Ge2SbS2I3 in Cmcm (at 1 GPa) was studied in TASK, where its theoretical minimum direct band gap equals 1.399 eV.
GaAl3Sb2As2 in Pm was studied in PET-OMat-S (machine-learned potential) (remark: without LO-TO splitting), where its top zone-centre optical mode equals 338 cm^-1.
Sn3PtP2 in P1 (-1.6% biaxial strain in the (001) plane) was studied in PBE, where its DOS within ~0.4 eV of EF equals 0.156 states/eV per atom.
HgLi3 in Pm-3m (on the lattice of Ag3Hg) was studied in PBEsol, where its DOS within ~0.2 eV of EF equals 0.372 states/eV per atom, its mean Fermi speed equals 8.154 10⁵ m/s, its VRH shear modulus G equals 12.86 GPa, its Young's modulus E in the Hill approximation equals 32.72 GPa, its elastic stiffness coefficient c11 equals 32.27 GPa and its elastic stiffness coefficient c12 equals 19.71 GPa.
Within PET-OMat-S (machine-learned potential), γ-Nb4N3 in I4/mmm (-0.75% biaxial strain in the (110) plane) is found to have a volume per atom of 12.1 Å³/atom.
Ca2AuAs in Fm-3m was studied in PBE+D3(BJ)+SOC (remark: doubtful: the gap is so narrow that the bands may be crossed or inverted), where its theoretical minimum direct band gap equals 0.117 eV.
NbTi4CrN6 in P-3m1 was studied in LDA (remark: doubtful: it includes the strain energy of another functional's geometry), where its heat of formation equals -2.03 eV atom⁻¹.
HfSiO4 in I41md was studied in LDA (remark: without LO-TO splitting), where its top zone-centre optical mode equals 916 cm^-1. As measured, HfSiO4 (I41/amd) has a highest zone-centre phonon of 1022 cm⁻¹ (powder, Raman spectroscopy).
Within HSE06, Li2CoCl4 in Cmmm (-4.5% biaxial strain in the (001) plane) is found to have a total magnetic moment per atom of 0.43 μ_B/atom. In experiments on unstrained Li2CoCl4 (Cmmm), the saturation moment per atom is 0.34 μB (powder, in a saturating field, 2.5 K, SQUID magnetisation at 70 kOe).
Within PBE, VNbTi2Se8 in Pmmm is found to have a total magnetic moment per atom of 0.11 μ_B/atom.
Ni2CoFe in I-4m2 was studied in PBE, where its ħω_p,c equals 5.826 eV, its ρ0λ averaged over transport directions equals 7.314 10⁻¹⁶ Ω m², its product of resistivity and electron mean free path in the ab plane equals 7.582 10⁻¹⁶ Ω m² and its bulk resistivity × MFP, c direction equals 6.832 10⁻¹⁶ Ω m².
Within PBE+D3(BJ), TiHf3S4Se4 in P3m1 (remark: doubtful: the k-mesh, or the interpolation on it, may be too coarse) is found to have a lowest optical phonon frequency at Γ (imaginary shown as negative) of -64.75 cm^-1.
Ga2InNAs2 in P3m1 was studied in PBE, where its D_calc equals 5.426 g/cm^3, its average nearest-neighbor distance ⟨dNN⟩ equals 2.287 Å, its lattice constant a equals 3.891 Å, its cell parameter along the c axis equals 9.760 Å and its average distance from the N site to its 4 nearest neighbors equals 2.214 Å.
NbYO4 in P-4m2 (at 10 GPa) was studied in vdW-DF (remark: doubtful), where its average electron effective mass equals 0.63 mₑ.
NiAs-type CrSb in P63/mmc was studied in PBEsol, where its DOS within ~0.4 eV of EF equals 0.600 states/eV per atom, its spin polarization P close to the Fermi level equals 27.30 % and its highest spin moment of any atom equals 2.631 μB. Experiment gives CrSb (P63/mmc) an ordered moment of 2.8 μB (NiAs type, for Cr, neutron diffraction).
Ti2HfSiO8 in Pm was studied in MACE-MPA-0+D3(BJ) (machine-learned potential), where its volume per atom equals 10.3 Å³/atom.
Within rSCAN, YBaAs in I4/mmm (-1% biaxial strain in the (110) plane) is found to have a DOS within ~0.2 eV of EF of 0.909 states/eV per atom.
CaMgSi in Pnma (+2.4% uniaxial strain along [001]) was studied in r2SCAN, where its volume per atom equals 23.1 Å³/atom. When unstrained CaMgSi (Pnma) is measured, the volume is 22.68 Å³/atom (100 K, diffraction).
Within BLYP, WZrO5 in Pm (+2% biaxial strain in the (001) plane, other dimensions held) is found to have a theoretical minimum direct band gap of 1.161 eV.
Within PET-OMat-S+D3(BJ) (machine-learned potential), Mo2SSe3 in P-3m1 (+1.6% biaxial strain in the (0001) plane) is found to have a volume per atom of 19.6 Å³/atom.
Within AM05, anhydrite (CaSO4) in Cmcm (-1.5% biaxial strain in the (010) plane) is found to have a theoretical minimum direct band gap of 6.801 eV.
MoWO6 in P4/mmm was studied in PBEsol, where its lattice constant a equals 3.800 Å, its cell parameter along the c axis equals 7.598 Å, its D_calc equals 5.689 g/cm^3 and its average nearest-neighbor distance ⟨dNN⟩ equals 1.898 Å.
Within PET-MAD-S 1.6+D3(BJ) (machine-learned potential), AlGa4Sb5 in I-4 is found to have a heat of formation of -0.21 eV atom⁻¹.
HgBr in I4/mmm was studied in HSE06@PBE, where its theoretical band gap equals 2.71 eV.